Computed values

formula & space group & case & experiment & theory & remark & WF [eV] \\
\hline
ordered Hf$_{0.5}$Ti$_{0.5}$Se$_2$ & - & nanosheet & - & GGA-PBEsol & - & 5.29 \\
ruthenium(IV) oxide(1 0 0) surface & P4$_2$/mnm & film thickness 4.5 Å & RuO2 (P42/mnm): work function = 5 eV & GGA-PBEsol & - & 5.42 \\
fcc copper(1 1 0) surface & - & film thickness 18.9 Å & work function = 4.7 eV (fcc, (110) face) & GGA-PBEsol & - & 4.44 \\
FeB-type TiSi & Pnma & (001) surface, 14.9 Å film & - & GGA-PBEsol & - & 4.13 \\
CoCu$_2$Ti(1 1 0) surface & P4mm & film thickness 8.6 Å & - & GGA-PBE & - & 4.34 \\
Au2Cu3 & C2/m & (001) surface, 11.1 Å film & - & PW91 & - & 4.54 \\
CdNiSe$_2$(11-20) surface & R3m & film thickness 6.1 Å & - & GGA-PBE & - & 4.99 \\
C1b MnPtSb(1 1 0) surface & - & film thickness 11.0 Å & - & LDA & - & 4.68 \\
B1 scandium monosulfide(1 1 0) surface & - & film thickness 5.5 Å & - & GGA-PBEsol & - & 2.92 \\
ScInN2 & - & (110) film, about 9 Å thick ({100} on the underlying cubic axes), with Y for the outermost Sc & - & GGA-PBE & - & 3.27 \\
S-phase MgCuAl$_2$(0 0 1) surface & - & film thickness 14.1 Å & - & GGA-PBEsol & - & 4.30 \\
iron(0 0 1) surface & Fm-3m & film thickness 3.4 Å & Fe (Im-3m): work function = 4.67 eV ((001) face) & GGA-PBEsol & doubtful & 5.02 \\
InP & - & (110) film, about 8 Å thick, with Ga for the outermost In & - & GGA-PBE & - & 5.18 \\
TiAs2 & Pnnm & (010) surface, 3.3 Å film & - & r²SCAN & - & 4.26 \\
TaMoN & P4/nmm & (100) surface, 6.1 Å film & - & GGA-PBEsol & - & 3.92 \\
CoNi$_2$Cu(1 1 0) surface & Pmm2 & film thickness 4.0 Å & - & WC & - & 5.08 \\
RuNiSi$_2$ & - & slab model of the (110) surface, about 8 Å thick, with cobalt in place of the outermost ruthenium & - & GGA-PBEsol & - & 4.99 \\
NbW$_2$CN$_2$(1 0 0) surface & C2 & film thickness 6.1 Å & - & GGA-PBE & - & 3.47 \\
tungsten & - & slab model of the (110) surface, about 11 Å thick, with titanium in place of the outermost tungsten & - & GGA-PBEsol & - & 4.51 \\
Lu & P63/mmc & (11-20) surface, 6.9 Å film & Lu (hcp, P63/mmc): work function = 3.3 eV & GGA-PBEsol & - & 3.07 \\
NbSSe & P6$_3$mc & nanosheet, 4 ML & - & r²SCAN & doubtful & 5.78 \\
HfSnSe$_2$Te$_2$ & Pm & nanosheet, 2 ML & - & rev-vdW-DF2 & doubtful & 5.54 \\
PdNiSi2 & P21/m & (010) surface, 6.8 Å film & - & GGA-PBE & - & 4.62 \\
hexagonal tungsten disilicide(11-20) surface & P6$_4$22 & film thickness 10.0 Å & WSi2 (I4/mmm): work function = 4.7 eV (approximate mid-value of reported values) & LDA & - & 4.75 \\
CsCl-type cobalt aluminide(1 1 0) surface & - & film thickness 10.1 Å & - & RPBE & - & 4.76 \\
ordered Zr$_{0.5}$Ti$_{0.5}$Si(1 0 0) surface & Pmn2$_1$ & film thickness 3.7 Å & - & LDA & - & 4.27 \\
PdNi$_4$(10-11) surface & R-3m & film thickness 8.9 Å & - & r²SCAN & - & 4.62 \\
Ni$_3$Al$_4$(0 0 1) surface & C2/m & film thickness 9.0 Å & - & AM05 & - & 4.20 \\
ordered Zr$_{0.5}$Ti$_{0.5}$N(10-10) surface & R-3m & film thickness 3.6 Å & - & GGA-PBE & - & 3.70 \\
Ti$_2$ZrCN$_2$(1 1 0) surface & I4mm & film thickness 6.5 Å & - & GGA-PBEsol & - & 3.02 \\
MnFeCo$_2$(0 1 0) surface & Immm & film thickness 8.1 Å & - & GGA-PBEsol & - & 4.85 \\
CoNiSi$_4$(1 1 0) surface & I4$_1$/amd & film thickness 5.7 Å & - & GGA-PBE & - & 4.89 \\